Calculated properties

Calculations on K5AuBi2 [R-3m] with PBEsol yield an elastic constant C33 of 39.68 GPa, an elastic constant C44 of 1.74 GPa and a Poisson's ratio (Hill average) of 0.348. Calculations on monoclinic CeCu2K2S4 [C2/m] with HSE06 yield a density of 3.873 g/cm³, a mean distance to the nearest neighbour of 2.582 Å, a lattice constant a of 14.36 Å, a lattice constant b of 3.982 Å, a lattice constant c of 7.546 Å and a β of the conventional cell of 109.7 °. Experimentally, CeCu2K2S4 (C2/m) has a = 14.32, b = 3.961, c = 7.496 Å (on the paper's own axes).